Computed values

Calculations on Li₄MnSi₂O₇ (Cc, no. 9) with r2SCAN+U yield a mean atomic volume of 10.3 A^3/atom.
With r²SCAN, we obtain for BaLa₂BeO₅ (P2₁/c, no. 14) a mean atomic volume of 14.1 A^3/atom. Experimentally, it has a volume of 14.01 Å³/atom (diffraction).
Calculations on CsHgBr₂F (P2₁/m, no. 11) with r2SCAN+rVV10 yield a mean atomic volume of 29.8 A^3/atom.
With r2SCAN+rVV10, we obtain for Sr(ClO₂)₂ (Ccce, no. 68) a mean atomic volume of 15.4 A^3/atom. Measurements on Sr(ClO2)2 (Ccce) find a volume of 16.28 Å³/atom (293 K, diffraction).
Calculations on MnFe₂ (Immm, no. 71) with r²SCAN yield a mean atomic volume of 12.5 A^3/atom.
Calculations on HfPoSe₄ (P2/m, no. 10) with r2SCAN+rVV10 yield a mean atomic volume of 27.6 A^3/atom.
Calculations on La₆RuZn₅ (Immm, no. 71) with r²SCAN yield a mean atomic volume of 25.7 A^3/atom.
Calculations on Li₄MgPt₂Zn (P4̄m2, no. 115) with r²SCAN yield a mean atomic volume of 14.3 A^3/atom.